Calculated properties

Q: What does r2SCAN give for Al2LaO6Sc [P-3m1] ((10-10)-plane biaxial strain: +0.5%)?
A: The atomic volume is 12 A^3/atom.

In experiments on Ag2O (Pn-3m), the volume is 17.98 Å³/atom (diffraction).
Q: What does PET-MAD-S 1.6 (machine-learned potential) give for anti-CdI2-type Ag2O?
A: The atomic volume is 14 A^3/atom.

Q: What does PBEsol give for Y2InGaO6 [P-6m2]?
A: The atomic volume is 13 A^3/atom.

Q: What does PET-MAD-S 1.6+D3(BJ) (machine-learned potential) give for As3Nb4P [C2] ((010)-plane biaxial strain: -1.6%)?
A: The atomic volume is 17 A^3/atom.

Q: What does MACE-MPA-0 (machine-learned potential) give for Ge2Ni3PtSi2 [Pm] (+3% axial strain in the [001] direction)?
A: The atomic volume is 14 A^3/atom.

Q: What does PBEsol give for Al4C5HfZr [R3m] ((0001)-plane biaxial strain: -2%)?
A: The atomic volume is 11 A^3/atom.

Q: What does optB88-vdW give for Ta5Nb [Pmmm]?
A: The atomic volume is 19 A^3/atom.

Q: What does MACE-MPA-0+D3(BJ) (machine-learned potential) give for MgCdZn2O4 [Amm2] (+1.2% biaxial strain in the (001) plane)?
A: The atomic volume is 14 A^3/atom.

Experiment gives unstrained CuTlSe2 (I-42d) a volume of 24.81 Å³/atom (diffraction).
Task: estimate the PBE+D3(BJ) result for CuTlSe2 [I-42d] (-0.75% biaxial strain in the (110) plane).
Answer: atomic volume 26 A^3/atom

Task: estimate the PBEsol result for GeSiC2 [R3m] (-0.5% biaxial strain in the (11-20) plane).
Answer: atomic volume 11 A^3/atom

Q: What does PBEsol give for CoFe2Ni [I4/mmm]?
A: The atomic volume is 11 A^3/atom.

Q: What does EAM (force field) give for PdCuAl2 [P-3m1]?
A: The atomic volume is 17 A^3/atom.